Computed values

S1 Se1 W1, 2D sheet / PBE+D3(BJ) (remark: doubtful) / VBM depth below vacuum: 5.03 eV
Ge2 O8 Si1 Sn1 in P1, m/n superlattice, m = 1, n = 1 / PBEsol / crystallographic density Dx: 3.778 g/cm³ / average distance from each atom to its closest neighbor: 1.719 Å / unit-cell edge length a: 4.970 Å / unit-cell edge length b: 5.038 Å / lattice constant c: 7.374 Å / Si–neighbour distance averaged over the 4 closest atoms: 1.632 Å
zirconium tetrachloride in P2/c / PBE+D3(BJ) (remark: doubtful) / harmonic mean of the directional hole effective masses: 1.853 m_0
Co1 Ni1 Ta4 in P4/mmm, m/n superlattice, m = 1, n = 1 / SevenNet-0 (machine-learned potential) / E_f: 0.15 eV per atom
L10 PtFe in P4/mmm / SevenNet-0 (machine-learned potential) / mean atomic volume: 14.1 Å³/atom; vs experiment: volume = 13.70 Å³/atom (diffraction)
PbSiSn2 in R3m / TPSS / density of states within about 0.4 eV of the Fermi energy: 0.186 states/eV per atom
Cd1 Mg1 S4 Zn2 in P3m1, m/n superlattice, m = 1, n = 1 / PBE / average electron effective mass: 0.19 m_0
ordered Hf0.5Ti0.5N in C2/m / MACE-MPA-0 (machine-learned potential) / mean atomic volume: 10.8 Å³/atom
Cd2MgZnS2Se2 in P3m1, 3 + 3 superlattice / MACE-MPA-0 (machine-learned potential) / mean atomic volume: 25.9 Å³/atom
Cd1 Hg1 S2 Se2 Zn2 in P3m1, m/n superlattice, m = 1, n = 1 / PBEsol (remark: doubtful) / static k value: 12.6
Ge1 In3 Mg3 Si1 in Pm, m/n superlattice, m = 1, n = 1 / PBE / calculated Eg: 0.00 eV
Mo1 S1 Se2 Te1 W1 in P3m1, m/n superlattice, m = 1, n = 1 / HSE06@PBE / calculated Eg: 1.00 eV
Cu2 In5 Sn1 in P4mm / r2SCAN / E_f: 0.08 eV per atom
Ag1 Mn1 O2 in P63/mmc / PBEsol / E_f: -1.16 eV per atom
tin disulfide, 2D sheet, parallel-stacked bilayer, S on top of Sn / PBEsol / calculated Eg: 1.26 eV
Ge2 S4 Se3 Sn2 Te1 in P3m1, m/n superlattice, m = 4, n = 4 / LDA / density of states within about 0.4 eV of the Fermi energy: 0.252 states/eV per atom